We ran PBEsol on Sn2Ag6Ca [P4/mmm, no. 123] (in the SrAg6Sn2 lattice) and found that its computed band-gap energy is 0.00 eV.

When cadmium aluminum oxide [P2_1/m, no. 11] (under biaxial strain of +2% in the (001) plane) is calculated with TASK, the computed band-gap energy is 4.21 eV.

When CsNaBr2 [P4/nmm] (+1.5% biaxial strain in the (001) plane) is calculated with optB88-vdW, the computed band-gap energy is 3.89 eV.

We ran B1WC on FeRuP4 [P2/m, no. 10] (under biaxial strain of -1% in the (001) plane) and found that its computed band-gap energy is 1.36 eV.

When CrZr6As2 [P-62m, no. 189] (at 5 gigapascals) is calculated with r²SCAN, the computed band-gap energy is 0.00 eV.

When Cs2NaFeI6 [P-3m1] is calculated with LAK, the computed band-gap energy is 0.98 eV.

We ran HSE06 on Hf2WNi4Ge4 [Immm] and found that its computed band-gap energy is 0.00 eV.

We ran r²SCAN on bcc elemental iron [Im-3m, no. 229] (under biaxial strain of +1% in the (110) plane) and found that its computed band-gap energy is 0.00 eV. Measurements on unstrained Fe (Im-3m) find a band gap of 0 eV (a metal, no gap).

We ran rev-vdW-DF2 on SbBPAs [R3m, no. 160] and found that its computed band-gap energy is 0.00 eV.

When Mo2STe3 [P3m1, no. 156] (under biaxial strain of +3% in the (0001) plane) is calculated with HSE06, the computed band-gap energy is 0.00 eV.

When Ti2ZrBa3O9 [Pmm2, no. 25] (at 1.5 gigapascals) is calculated with rSCAN, the computed band-gap energy is 2.54 eV.

We ran PBEsol on In6N5As [P31m] and found that its computed band-gap energy is 0.00 eV.

When BaB2GeO6 [R-3, no. 148] is calculated with HSE06, the computed band-gap energy is 6.17 eV.

We ran HSE06 on matlockite-type CaFCl (under biaxial strain of +2.4% in the (001) plane) and found that its computed band-gap energy is 7.28 eV.

We ran HSE06 on SnMg2SiN4 [I-42m, no. 121] (uniaxial strain ∥ [001]: -0.5%) and found that its computed band-gap energy is 2.77 eV.

When RuCr2 [Fd-3m, no. 227] (at 3 gigapascals) is calculated with r²SCAN, the computed band-gap energy is 0.00 eV.

When CuCoO4 [I4_1md, no. 109] (at 8 gigapascals) is calculated with HSE03, the computed band-gap energy is 0.00 eV.

We ran LDA on Si7C6Ge [R3m, no. 160] (at 2 gigapascals) and found that its computed band-gap energy is 0.00 eV.

When Rh4Co4W [Cm, no. 8] (under biaxial strain of +1% in the (100) plane) is calculated with HSE12, the computed band-gap energy is 0.00 eV.

We ran HSE06 on Ni2Ca3Sr2 [C2/m, no. 12] and found that its computed band-gap energy is 0.00 eV.

When B-Ta2O5 [C2/c] is calculated with GW (G₀W₀@r²SCAN), the computed band-gap energy is 4.66 eV. As measured, Ta2O5 (phase not stated) has a band gap of 4.2 eV (300 K).

We ran GFN1-xTB (tight binding) on GaB3N4 [Imm2, no. 44] (remark: doubtful: it relaxed to a cell whose proportions differ from the given one's by over 8%) and found that its computed band-gap energy is 1.01 eV.

We ran HSE06+D3 on C8H10 [P2_1/c, no. 14] (at 3 gigapascals) and found that its computed band-gap energy is 5.03 eV.

When C7H5F2NO [P2_1, no. 4] is calculated with DD-r²SCANH, the computed band-gap energy is 6.68 eV.